DFT results

Zr2Ag (I4/mmm, tetragonal), +1.5% biaxial strain in the (001) plane by PBEsol => density of states within about 0.2 eV of the Fermi level 0.580 states/eV per atom, mean Fermi velocity 4.151 10⁵ m/s, Drude plasma energy (mean over directions) 3.902 eV, Drude plasma energy (in the basal plane) 3.784 eV, Drude plasma energy (along c) 4.128 eV, resistivity times mean free path, ρλ (mean over directions) 16.04 10⁻¹⁶ Ω m²
Ti2PtAl (P3m1, trigonal), on the lattice of Ti2CuAl by PBEsol => density of states within about 0.2 eV of the Fermi level 0.706 states/eV per atom, Drude plasma energy (mean over directions) 3.797 eV, Drude plasma energy (in the basal plane) 4.474 eV, Drude plasma energy (along c) 1.795 eV, resistivity times mean free path, ρλ (mean over directions) 13.22 10⁻¹⁶ Ω m², resistivity times mean free path, ρλ (in the basal plane) 9.700 10⁻¹⁶ Ω m²
TiHfSiGe (Cmm2, orthorhombic) by r2SCAN => density of states within about 0.2 eV of the Fermi level 0.469 states/eV per atom, mean Fermi velocity 4.009 10⁵ m/s, Drude plasma energy (mean over directions) 4.329 eV, resistivity times mean free path, ρλ (mean over directions) 14.98 10⁻¹⁶ Ω m²
Ag2ZnGe (F-43m), on the lattice of Li2ZnGe by LDA (VWN) => density of states within about 0.2 eV of the Fermi level 0.401 states/eV per atom, mean Fermi velocity 7.334 10⁵ m/s
AgCuAl (F-43m) by revPBE => density of states within about 0.2 eV of the Fermi level 0.398 states/eV per atom, mean Fermi velocity 11.12 10⁵ m/s
CsCl-type MgPd (Pm-3m), +2% biaxial strain in the (001) plane, other dimensions held by LDA => density of states within about 0.2 eV of the Fermi level 0.418 states/eV per atom
CsCl-type LaTl (Pm-3m, cubic) by LDA => density of states within about 0.2 eV of the Fermi level 0.973 states/eV per atom, mean Fermi velocity 2.667 10⁵ m/s, shear modulus (Hill average) 15.03 GPa, Young's modulus (Hill average) 41.63 GPa, elastic constant C11 66.84 GPa, elastic constant C12 56.86 GPa
YNi2 (Fd-3m) by PBEsol => density of states within about 0.2 eV of the Fermi level 0.514 states/eV per atom, shear modulus (Hill average) 52.76 GPa, Young's modulus (Hill average) 139.7 GPa, elastic constant C11 185.8 GPa, elastic constant C12 105.9 GPa, elastic constant C44 63.51 GPa
bcc Li by PBEsol => density of states within about 0.2 eV of the Fermi level 0.480 states/eV per atom, mean Fermi velocity 8.381 10⁵ m/s, Drude plasma energy (mean over directions) 6.711 eV, resistivity times mean free path, ρλ (mean over directions) 9.441 10⁻¹⁶ Ω m² [observed: plasma energy 6.4 eV (Drude fit to optical data)]
W3Ta (P42/mmc, tetragonal) by PBE => density of states within about 0.2 eV of the Fermi level 0.666 states/eV per atom
silver subfluoride (Ag2F) (P-3m1, trigonal) by LDA => density of states within about 0.2 eV of the Fermi level 0.121 states/eV per atom
rock-salt ScSb (Fm-3m, cubic) by PBE => density of states within about 0.2 eV of the Fermi level 0.182 states/eV per atom, mean Fermi velocity 6.661 10⁵ m/s, Drude plasma energy (mean over directions) 2.857 eV, resistivity times mean free path, ρλ (mean over directions) 40.88 10⁻¹⁶ Ω m²
AlB2-type ZrB2, +1.6% uniaxial strain along [11-20] by PBE => density of states within about 0.2 eV of the Fermi level 0.102 states/eV per atom, energy relative to the unstrained cell 4.147 meV/atom, uniaxial stress, positive in tension 8.175 GPa
Ag2InGe (P4/mmm, tetragonal) by PBE+SOC => density of states within about 0.2 eV of the Fermi level 0.339 states/eV per atom, mean Fermi velocity 10.62 10⁵ m/s
ZrWGe2 (P-6m2, hexagonal) by r2SCAN => density of states within about 0.2 eV of the Fermi level 0.853 states/eV per atom, mean Fermi velocity 3.913 10⁵ m/s, Drude plasma energy (mean over directions) 4.645 eV, Drude plasma energy (in the basal plane) 4.535 eV, Drude plasma energy (along c) 4.858 eV, resistivity times mean free path, ρλ (mean over directions) 10.26 10⁻¹⁶ Ω m²
LiIrGa2 (Fm-3m) by BLYP => density of states within about 0.2 eV of the Fermi level 0.442 states/eV per atom, mean Fermi velocity 7.233 10⁵ m/s